Calculations on InGaZnO4 (space group R3m) with GGA-PBEsol yield a lattice constant a of 3.312 Å, a lattice constant c of 25.74 Å, a density of 6.395 g/cm³, a mean distance to the nearest neighbour of 1.982 Å and a shortest distance between two atoms of 1.912 Å. As measured, InGaZnO4 (amorphous) has a density of 5.9 g/cm³ (film, X-ray reflectivity).

Calculations on C1b AuMnSn with GGA-PBE yield a lattice constant a of 6.372 Å. Measurements on it find a = 6.333 Å (powder X-ray diffraction).

Calculations on O(N) (next to 6 Mo) in NbMoCN (space group P3m1) (substitution level 1/8) with GGA-PBE yield a lattice constant a of 2.952 Å, a lattice constant c of 11.52 Å, a mean distance from the doped site to its 6 nearest neighbours of 2.294 Å and a change in volume per atom of 0.524 %.

With GGA-PBEsol, we obtain for Bi substituting for Pb in a sheet of PbI2 (1 in 12) a lattice constant a of 4.591 Å, a height between the outermost atoms of 3.695 Å, a mean distance from the doped site to its 6 nearest neighbours of 3.153 Å and a change in area per atom of 2.293 %.